Simulation summary

When HfTa2C3 (Immm) (+2.25% biaxial strain in the (001) plane) is calculated with DFT-PBEsol, the average volume per atom is 11.7 Å^3/atom.

When Sc2H3Br3 (R32) is calculated with r2SCAN+D3(BJ), the effective mass of electrons is 0.87 m_0.

We ran MACE-MPA-0 (machine-learned potential) on Hf3NbO8 (P-4m2) and found that its enthalpy of formation is -3.40 eV atom⁻¹.

When HfSSe (C2/m) is calculated with r2SCAN+D3(BJ), the average volume per atom is 24.0 Å^3/atom.

When GeZr3O8 (P-4m2) is calculated with MACE-MPA-0 (machine-learned potential), the frequency of the lowest Γ-point optical mode (negative values denote imaginary frequencies) is -136.7 cm^-1.

When In8SeSTe6 (Cmm2) (+3% uniaxial strain along [001]) is calculated with PET-MAD-S 1.6 (machine-learned potential), the average volume per atom is 32.4 Å^3/atom.

We ran PET-MAD-S 1.6 (machine-learned potential) on NaSbSeTe (R3m) and found that its average volume per atom is 28.9 Å^3/atom.

Measurements on SiO2 (P42/mnm) find an optical gap of 8.75 eV (single crystal, 290 K, optical absorption threshold). We ran DFT-PBE on alpha-cristobalite SiO2 (P41212) and found that its calculated smallest direct gap is 5.512 eV.

We ran DFT-r2SCAN on GeZnTe2 (R-3m) and found that its electronic density of states near the Fermi level (within about 0.2 eV) is 0.270 states/eV per atom and its average Fermi velocity is 6.815 10⁵ m/s.

We ran PET-OMat-S (machine-learned potential) on YSc2N3 (C2/m) and found that its enthalpy of formation is -1.86 eV atom⁻¹.

When unstrained ScAl3C3 (P63/mmc) is measured, the volume is 11.68 Å³/atom (diffraction). When ScAl3C3 (P63/mmc) (+2.25% biaxial strain in the (0001) plane) is calculated with DFT (LDA), the average volume per atom is 11.7 Å^3/atom.

When Ga2PAs (P3m1) is calculated with DFT-PBEsol, the average volume per atom is 21.4 Å^3/atom.

When MgZnO2 (P3m1) (+2.4% biaxial strain in the (0001) plane, other dimensions held) is calculated with RPBE, the E_strain is 12.75 meV/atom and the mean in-plane normal stress in the tension-positive convention is 6.195 GPa.

When In2ScAlN4 (P3m1) (on the lattice of In2GaAlN4) is calculated with DFT-PBE, the average distance from each atom to its closest neighbor is 2.022 Å and the average distance from the Sc site to its 4 nearest neighbors is 2.059 Å.

When MnFePtNi (Pmmm) (-2.4% biaxial strain in the (001) plane, other dimensions held) is calculated with DFT-PBEsol, the net magnetic moment μ is 0.00 μB per atom.

When Hg2SSe (Amm2) is calculated with DFT (LDA), the electronic density of states near the Fermi level (within about 0.2 eV) is 0.382 states/eV per atom and the average Fermi velocity is 5.815 10⁵ m/s.